- Hf2O in P42/mnm, No. 136: DFT (PBEsol) DOS near E_F (about ±0.2 eV) 0.426 states/eV per atom
- Cu2NiSn in P4/mmm, No. 123: optB88-vdW cell volume per atom 14 Å³/atom; vs observed: Cu2NiSn (Fm-3m): volume = 13.26 Å³/atom (diffraction)
- CuMoO4 in P4/nbm, No. 125: PET-OMat-S (machine-learned potential) cell volume per atom 11 Å³/atom; vs observed: CuMoO4 (P-1): volume = 12.68 Å³/atom (diffraction)
- Ta2O5 in C2/m, No. 12, under uniaxial strain of +1.6% in the [001] direction: GW (G0W0 from HSE06) theoretical lowest direct band-gap energy E_dir 5.795 eV; vs observed: unstrained Ta2O5 (Amm2): band gap = 4.0 eV (powder, diffuse reflectance)
- InGaP2 in P3m1, No. 156, under biaxial strain of -0.75% in the (0001) plane: DFT (PBEsol) cell volume per atom 22 Å³/atom
- Co4PtNi in Pmm2, No. 25: DFT (PBEsol) DOS near E_F (about ±0.2 eV) 1.055 states/eV per atom, spin polarisation of the electronic states near the Fermi level -66.16 %, maximum spin magnetic moment on a single atom 1.765 μ_B
- C2H18HgN2O12S2 in P-1, No. 2, at 1 GPa: G0W0+BSE lowest direct exciton binding energy 1.780 eV, refractive index at 589 nm including excitonic effects 1.607
- Cu2CdGeTe4 in I-4, No. 82, ε_biax = -4.5% in the (001) plane, all other strains zero: DFT (PBEsol) energy relative to the unstrained structure 49.13 meV/atom, mean in-plane stress (negative in compression) -6.602 GPa